We ran rSCAN on InAs (space group #166) (+0.8% biaxial strain in the (111) plane) and found that its near-Fermi-level density of states (DOS, window half-width ≈ 0.4 eV) is 0.496 states/eV per atom.
When La5Y3O8H8 (space group #115) is calculated with vdW-DF-cx (remark: doubtful), the conduction-band effective mass is 1.66 m0.
We ran PET-OMat-S (machine-learned potential) on Nb(Al)^0 (next to 8 Al, 1 Nb and 3 Ta) in ordered Ta0.5Nb0.5Al3 (space group #12) (24-atom supercell, elemental reference states) and found that its formation energy E_f is 1.27 eV.
We ran PBE on V(Bi)^0 in Bi3Sb5 (space group #160) (supercell of 32 atoms) and found that its average outward relaxation of the first-neighbor shell around the defect is -0.664 angstrom and its maximum change in position of a host atom is 1.841 angstrom.
When Si(C)^0 (next to 1 Hf and 3 Si) in HfSiC2 (space group #186) (biaxially strained by +0.8% in the (0001) plane (ordered-cell indices), supercell of 32 atoms, chemical potentials of the pure elements) is calculated with SevenNet-l3i5 (machine-learned potential), the formation energy E_f is -1.01 eV.
When MnCoP (space group #62) is calculated with PBE, the near-Fermi-level density of states (DOS, window half-width ≈ 0.4 eV) is 0.511 states/eV per atom, the spin polarization near E_F is -16.61 % and the largest on-site spin moment is 2.612 μ_B.
When the ordered Si1.5Ge0.5C(100) surface (space group #119) (film 9.8 angstroms in thickness) is calculated with PBE+D3(BJ), the near-Fermi-level density of states (DOS, window half-width ≈ 0.2 eV) is 0.128 states/eV per atom.
We ran HSE06@PBE on a two-dimensional crystal of ordered Zn0.75Cd0.25Cl2 (space group #166) (1-layer-thick film) and found that its calculated smallest direct gap is 5.776 eV.
We ran PBEsol on the HgTe(100) surface (space group #119) (film 11.8 angstroms in thickness) and found that its surface energy σ is 0.18 J/m2.
We ran HSE06@PBE on the cubic ZrOS(001) surface (film 5.6 angstroms in thickness) and found that its calculated energy gap is 3.49 eV.
We ran PET-OMAD-S (machine-learned potential) on Nb4Si3C (space group Pm-3m) and found that its volume per atom is 15.2 Å³ per atom.
We ran r²SCAN on a two-dimensional crystal of beta-PbO (1-layer-thick film) and found that its ionization potential (IP) is 4.96 eV.
When H(i)^0 in ordered Ba0.75Sr0.25Si2 (space group #155) (24-atom supercell, elemental reference states) is calculated with rSCAN (remark: doubtful: it includes the strain energy of another functional's geometry), the formation energy E_f is 0.22 eV.
When the (100) surface of In3Cu5O4 (space group P2) (4.5 Å film) is calculated with PBEsol, the calculated smallest direct gap is 0.473 eV.
We ran HSE06@PBE on the MgNb2O6(100) surface (space group #113) (film 9.5 angstroms in thickness) and found that its calculated energy gap is 5.03 eV. Experimentally, bulk MgNb2O6 (Pbcn) has an optical gap of 4.2 eV (single crystal, 15 K, optical absorption edge).
When ordered Sc0.75Al0.25N (space group #12) is calculated with PBEsol, the crystallographic density D_x is 4.285 g/cc, the mean NN distance is 2.154 angstrom, the lattice constant a is 20.33 angstrom, the b-axis length is 3.098 angstrom, the unit-cell edge length c is 5.387 angstrom and the interaxial angle β in the conventional cell is 95.35 degrees.
When ordered InSe0.5S0.5 (space group #31) is calculated with optB86b-vdW, the conduction-band effective mass is 0.23 m0.
We ran PBEsol on V(Si)^0 in Si2CN4 (space group #41) (supercell of 28 atoms) and found that its average outward relaxation of the first-neighbor shell around the defect is 0.200 angstrom and its maximum change in position of a host atom is 1.164 angstrom.
When In2GaAlAsP3 (space group Cm) is calculated with PBEsol, the volume per atom is 23.3 Å³ per atom.
When the SrCu2Ga(11-20) surface (space group #166) (film 6.3 angstroms in thickness) is calculated with PBEsol, the near-Fermi-level density of states (DOS, window half-width ≈ 0.2 eV) is 0.626 states/eV per atom.
We ran MACE-MPA-0 (machine-learned potential) on CoNiCu (space group P3m1) (remark: without LO-TO splitting) and found that its top zone-centre optical mode is 245 cm^-1.
When As(P)^0 in In2GaPAs2 (space group #156) (24-atom supercell, elemental reference states) is calculated with PET-MAD-S 1.6 (machine-learned potential), the formation energy E_f is -0.12 eV.
We ran MACE-MPA-0 (machine-learned potential) on V(Ru)^0 in RuNiSi2 (space group #4) (32-atom supercell, elemental reference states) and found that its formation energy E_f is 1.80 eV.
When a neutral S vacancy in zinc-blende ZnS (space group F-43m) (32-atom cell) is calculated with HSE06@PBE, the calculated maximum gap around the Fermi energy is 3.005 eV and the calculated energy of the lowest unoccupied state relative to the highest occupied state is 3.005 eV. In the lab, undoped ZnS (sphalerite, F-43m) shows a band gap of 3.6 eV.